{"compound": "hcp zinc", "space_group": "No. 194", "system": "at 10 GPa", "method": "r2SCAN", "remark": "doubtful", "Fermi-surface average of v_F [10⁵ m/s]": 14.89}
{"compound": "W4Se7Te", "space_group": "No. 156", "system": "+3% biaxial strain in the (0001) plane", "method": "PBE", "calculated band gap [eV]": 0.37}
{"compound": "cubic K3Sb", "space_group": "Fm-3m", "system": "at 1 GPa", "method": "PBEsol", "remark": "without LO-TO splitting", "top zone-centre optical mode [1/cm]": 126}
{"compound": "chalcopyrite silver gallium telluride", "method": "PET-OMAD-S (machine-learned potential)", "mean atomic volume [Å3/atom]": 30.0, "expt.": "volume = 29.51 Å³/atom (diffraction)"}
{"compound": "Ti8C5", "space_group": "No. 166", "system": "+1.5% uniaxial strain along [0001]", "method": "PBE", "mean atomic volume [Å3/atom]": 12.6}
{"compound": "WTa2N3", "space_group": "No. 155", "method": "rev-vdW-DF2", "mean atomic volume [Å3/atom]": 10.6}
{"compound": "SnZr2Pb3O9", "space_group": "No. 123", "system": "at 4 GPa", "method": "HSE06@PBE", "calculated direct gap E_g,dir [eV]": 3.732}
{"compound": "AgNaO", "space_group": "No. 139", "system": "started as I-4m2", "method": "LAK", "ΔE (vs. I4/mmm phase) [meV per atom]": 0.00}
{"compound": "wurtzite MgTe", "space_group": "P63mc", "method": "PET-OMat-S (machine-learned potential)", "K_0 [GPa]": 33}
{"compound": "SnPbSeTe", "space_group": "No. 123", "system": "+2% uniaxial strain along [110]", "method": "PET-MAD-S 1.6 (machine-learned potential)", "mean atomic volume [Å3/atom]": 31.9}
{"compound": "Re4Te7S", "space_group": "No. 8", "method": "PET-OMat-S (machine-learned potential)", "remark": "doubtful: it includes the strain energy of another functional's geometry", "formation energy per atom [eV per atom]": 0.04}
{"compound": "InGaN2", "space_group": "Cm", "method": "PBE+D3(BJ)", "electron effective mass [m0]": 0.06}
{"compound": "Co3MoGeSi3", "space_group": "No. 146", "method": "PET-OMat-S (machine-learned potential)", "mean atomic volume [Å3/atom]": 12.5}
{"compound": "PbSiP2", "space_group": "No. 156", "system": "at 4 GPa", "method": "PBE+D3(BJ)", "ΔV/V [%]": -9.460}
{"compound": "CdSiSb2", "space_group": "No. 123", "method": "MACE-MPA-0 (machine-learned potential)", "mean atomic volume [Å3/atom]": 24.2}
{"compound": "aluminum tantalate", "space_group": "No. 109", "method": "PBE0@PBE", "calculated band gap [eV]": 5.28}